Computed values

AlW (Cmmm) by PW91 => DOS within ~0.2 eV of EF 0.478 states/eV per atom, mean carrier speed at the Fermi energy 7.123 10⁵ m/s
SrTi2GeO6 (P4/mmm), at 6 GPa by PET-OMat-S (machine-learned potential) => volume per atom 12 Å³ per atom
Sb1 Se5 Ta1 (I4mm) by MACE-MPA-0 (machine-learned potential) => volume per atom 47 Å³ per atom
Ag1 H2 Na1 O2 (Pm) by MACE-MPA-0 (machine-learned potential) (remark: doubtful: it relaxed to a cell whose proportions differ from the given one's by over 8%) => volume per atom 12 Å³ per atom
elpasolite Rb2KScF6 by PET-OMat-S (machine-learned potential) => volume per atom 19 Å³ per atom; vs lab value: volume 18.34 Å³/atom (300 K, diffraction)
Hf2 N8 Si3 Zr1 (P1) by GGA-PBE (remark: doubtful) => conduction-band effective mass 1.04 m0
TiHf2NbSi8 (Pmm2) by revTPSS (remark: doubtful: it includes the strain energy of another functional's geometry) => ΔHf -0.6 eV/atom
Bi1 Li4 O12 Ta1 V2 (R3), under biaxial strain of +1.6% in the (0001) plane by r²SCANh (remark: doubtful: it includes the strain energy of another functional's geometry) => strain energy per atom 4.775 meV/atom
lanthanum sesquioxide (P6/mmm), under biaxial strain of +2% in the (0001) plane by GW (G₀W₀@PBEsol) => calculated VBM–CBM gap 2.9 eV; vs lab value: unstrained La2O3 (P-3m1): band gap 5.5 eV (optical edge)
lanthanum tristannide (Pm-3m), keeping the LaPb3 lattice by PET-OMat-S (machine-learned potential) => bulk modulus B 35 GPa; vs lab value: unstrained LaSn3 (Pm-3m): bulk modulus 51.5 GPa (295 K, from elastic constants of the neutron phonon dispersion)
KLaCd2O4 (P4/mmm), +1% uniaxial strain along [100] by GGA-PBEsol => DOS within ~0.2 eV of EF 0.094 states/eV per atom, strain energy per atom 0.502 meV/atom, uniaxial stress (+ tensile, − compressive) 1.104 GPa
Al2 As1 In1 Sb2 (P3m1) by revPBE+D3(BJ) => volume per atom 28 Å³ per atom
Si4 Ta1 W1 (Cmme) by GGA-PBE => volume per atom 14 Å³ per atom
rutile-type zirconium(IV) oxide by RPBE => volume per atom 13 Å³ per atom; vs lab value: ZrO2 (P21/c): volume 11.74 Å³/atom (diffraction)
InAlSb2 (P-4m2) by HSE06@PBE => calculated VBM–CBM gap 1.3 eV
ceria (CeO2) (Fm-3m), +2% uniaxial strain along [110] by r²SCAN => calculated VBM–CBM gap 2.1 eV; vs lab value: unstrained CeO2 (Fm-3m): band gap 3.19 eV
TiTaSiGe (Pmmm), -2% uniaxial strain along [100] by GGA-PBE => DOS within ~0.2 eV of EF 0.469 states/eV per atom, strain energy per atom 2.973 meV/atom, uniaxial stress (+ tensile, − compressive) -2.720 GPa
wurtzite magnesium telluride, +2% (0001) biaxial strain, out-of-plane dimension fixed by GGA-PBE => strain energy per atom 6.419 meV/atom, average in-plane stress (tensile positive) 1.458 GPa
C4 Pb1 Si3 (P3m1) by GFN1-xTB (tight binding) => lowest zone-centre optic mode frequency (negative when imaginary) 88.76 cm⁻¹
Al4PAs3 (R3m), +3% biaxial strain in the (0001) plane, other dimensions held by GGA-PBEsol (remark: without LO-TO splitting) => highest Γ-point phonon frequency 412 cm⁻¹
Sc2In3BN6 (Cm) by PET-OMat-S (machine-learned potential) => volume per atom 13 Å³ per atom
Ba2 O6 Sn1 Zr1 (P4/mmm) by rigid-ion Morse (force field) => bulk modulus B 166 GPa
Mo1 S4 Zr1 (P-6m2), under biaxial strain of -1.6% in the (0001) plane by DFT-LDA (remark: doubtful) => DOS within ~0.2 eV of EF 0.172 states/eV per atom
Mo1 N4 Nb3 (P-6m2) by r²SCAN => DOS within ~0.2 eV of EF 0.256 states/eV per atom
Cd1 Ga4 Mg1 O8 (F-43m), +2% strain along the [110] axis, no transverse cell relaxation by GFN1-xTB (tight binding) => strain energy per atom 2.021 meV/atom, uniaxial stress (+ tensile, − compressive) 2.747 GPa
Co1 La1 O2 S1 (Pmm2) by GGA-PBEsol => magnetization M 0.1 μB per atom
Br1 Ge2 P1, ultrathin sheet, both in-plane lattice constants changed by +2.4% by GGA-PBE => strain energy per atom 5.601 meV/atom, mean in-plane 2D stress (positive = tensile) 1.620 N/m
Ge7 Hf6 Ni16 (Fm-3m) by GGA-PBE => largest on-site spin moment 0.000 Bohr magnetons
palladium diselenide, ultrathin sheet by HSE06@PBE => valence band maximum below the vacuum level 6.0 eV
Ca1 O24 Sr7 Ti8 (Pm-3m), under biaxial strain of +0.5% in the (111) plane by GGA-PBE => unit-cell parameter a 7.886 Å, theoretical density 4.809 g/cm^3, mean nearest-neighbor separation 2.125 Å, shortest Sr–neighbor distance in the first coordination shell 2.775 Å, maximum first-shell Sr–neighbour separation r_max 2.819 Å, εzz (z normal to the (111) plane) -0.327 %
C3 Ge1 Pb3 Sn1 (R3m) by GGA-PBEsol => ΔHf 1.1 eV/atom
Al4 As6 Ga1 In1 (C222), under biaxial strain of -1.2% in the (001) plane by r²SCAN => maximum first-shell In–neighbour separation r_max 2.599 Å, εzz (z normal to the (001) plane) 1.134 %